Calculated properties

r2SCAN+U and HSE06 predicts that MgNi₂O₃ [Immm] has an ε_inf of 4.29, a vibrational part of the static dielectric constant of 6.45, an optical index n of 2.07, a double refraction of 0.058, a reflectance R (hν < E_g) of 0.122 and an electronic polarisability of 6.88 Å³ per formula unit.
r2SCAN gives O₆Sr₃W [C2/m] an ε_inf of 3.92, a vibrational part of the static dielectric constant of 24.4, an optical index n of 1.98, a double refraction of 0.015, a reflectance R (hν < E_g) of 0.108 and an electronic polarisability of 17.5 Å³ per formula unit.
HSE06 predicts that Ca₅N₅Nb [Cm] has an ε_inf of 5.35, an optical index n of 2.31, a double refraction of 0.111, a reflectance R (hν < E_g) of 0.157 and an electronic polarisability of 25.3 Å³ per formula unit.
r2SCAN gives AlPd₂SbZr₂ [I4̄2d] an ε_inf of 19.0, a vibrational part of the static dielectric constant of 4.23, an optical index n of 4.36, a double refraction of 0.021, a reflectance R (hν < E_g) of 0.393 and an electronic polarisability of 25.3 Å³ per formula unit.
HSE06 gives In2Zr3OF12 [R-3m] an ε_inf of 3.00, an optical index n of 1.73, a double refraction of 0.002, a reflectance R (hν < E_g) of 0.072 and an electronic polarisability of 24.6 Å³ per formula unit.
HSE06 gives half-Heusler NiSbTm an ε_inf of 15.0, an optical index n of 3.87, a double refraction of 0.000, a reflectance R (hν < E_g) of 0.347 and an electronic polarisability of 12.0 Å³ per formula unit.
HSE06 gives Al₄Ga₂O₁₀ [Pnnm] an ε_inf of 2.73, an optical index n of 1.65, a double refraction of 0.084, a reflectance R (hν < E_g) of 0.060 and an electronic polarisability of 16.8 Å³ per formula unit.
r2SCAN and r2SCAN+rVV10 gives GaSb [P4₂/mnm] (remark: has imaginary modes) an ε_inf of 13.5, a vibrational part of the static dielectric constant of 1.04, an optical index n of 3.67, a double refraction of 0.179, a reflectance R (hν < E_g) of 0.327 and an electronic polarisability of 11.6 Å³ per formula unit. When GaSb (F-43m) is measured, the electronic permittivity is 14.44. When GaSb (zincblende, F-43m) is measured, the refractive index is 3.82 (298 K).
r2SCAN gives Sc3IrO6 [R-3] an ε_inf of 5.07, a vibrational part of the static dielectric constant of 8.95, an optical index n of 2.25, a double refraction of 0.005, a reflectance R (hν < E_g) of 0.148 and an electronic polarisability of 16.1 Å³ per formula unit.
HSE06 predicts that KPrSiS4 [P21] has an ε_inf of 4.27, an optical index n of 2.07, a double refraction of 0.239, a reflectance R (hν < E_g) of 0.121 and an electronic polarisability of 22.0 Å³ per formula unit.
r2SCAN predicts that Ba₃Nb₂O₉Sr [P3̄m1] (remark: has imaginary modes) has an ε_inf of 4.23, an optical index n of 2.06, a double refraction of 0.082, a reflectance R (hν < E_g) of 0.119, an electronic polarisability of 29.1 Å³ per formula unit and a highest infrared-active longitudinal optical mode frequency of 827 cm-1.
r2SCAN and r2SCAN+rVV10 predicts that BaCu₂GeSe₄ [P3₁21] has an ε_inf of 8.69, a vibrational part of the static dielectric constant of 3.16, an optical index n of 2.95, a double refraction of 0.022, a reflectance R (hν < E_g) of 0.244 and an electronic polarisability of 33.8 Å³ per formula unit.
HSE06 predicts that LiH3As2O7 [C2/m] has an ε_inf of 2.65, an optical index n of 1.63, a double refraction of 0.050, a reflectance R (hν < E_g) of 0.057 and an electronic polarisability of 11.3 Å³ per formula unit.
HSE06 predicts that Cs4Bi2CdCl12 [R-3m] has an ε_inf of 3.16, an optical index n of 1.78, a double refraction of 0.002, a reflectance R (hν < E_g) of 0.078 and an electronic polarisability of 60.5 Å³ per formula unit.
HSE06 gives CaLaMgNbO₆ [Cm] an ε_inf of 4.12, an optical index n of 2.03, a double refraction of 0.036, a reflectance R (hν < E_g) of 0.115 and an electronic polarisability of 15.0 Å³ per formula unit.
r2SCAN and r2SCAN+rVV10 gives AuRbTe [Pmma] an ε_inf of 6.19, a vibrational part of the static dielectric constant of 2.77, an optical index n of 2.49, a double refraction of 1.075, a reflectance R (hν < E_g) of 0.182 and an electronic polarisability of 16.1 Å³ per formula unit.
r2SCAN predicts that Ba₃Ga₂N₄ [Pnna] has an ε_inf of 6.36, a vibrational part of the static dielectric constant of 21.6, an optical index n of 2.52, a double refraction of 0.114, a reflectance R (hν < E_g) of 0.187 and an electronic polarisability of 25.1 Å³ per formula unit.
r2SCAN and r2SCAN+rVV10 gives BaIn₂Te₄ [I422] an ε_inf of 7.70, a vibrational part of the static dielectric constant of 4.35, an optical index n of 2.77, a double refraction of 0.450, a reflectance R (hν < E_g) of 0.221 and an electronic polarisability of 43.1 Å³ per formula unit.
HSE06 gives B₁₂BrH₁₂K₃ [R3̄m] an ε_inf of 2.84, an optical index n of 1.69, a double refraction of 0.010, a reflectance R (hν < E_g) of 0.065 and an electronic polarisability of 28.9 Å³ per formula unit.
r2SCAN+U gives 2H-AgCoO₂ an ε_inf of 8.47, a vibrational part of the static dielectric constant of 2.22, an optical index n of 2.91, a double refraction of 0.182, a reflectance R (hν < E_g) of 0.239 and an electronic polarisability of 7.43 Å³ per formula unit.
r2SCAN gives CuLuO₃ [Pnma] an ε_inf of 9.95, a vibrational part of the static dielectric constant of 7.75, an optical index n of 3.15, a double refraction of 0.309, a reflectance R (hν < E_g) of 0.269 and an electronic polarisability of 9.66 Å³ per formula unit.
r2SCAN+U and r2SCAN+U+rVV10 predicts that NiO₂ [R3̄m] has an ε_inf of 9.44, a vibrational part of the static dielectric constant of 2.85, an optical index n of 3.07, a double refraction of 1.515, a reflectance R (hν < E_g) of 0.259 and an electronic polarisability of 5.13 Å³ per formula unit.
r2SCAN+U and HSE06 predicts that tetragonal spinel NiO₄Rh₂ has an ε_inf of 6.20, a vibrational part of the static dielectric constant of 4.12, an optical index n of 2.49, a double refraction of 0.004, a reflectance R (hν < E_g) of 0.182 and an electronic polarisability of 11.7 Å³ per formula unit.
HSE06 gives La₃O₈PbV [Cmcm] an ε_inf of 4.17, an optical index n of 2.04, a double refraction of 0.017, a reflectance R (hν < E_g) of 0.117 and an electronic polarisability of 25.6 Å³ per formula unit.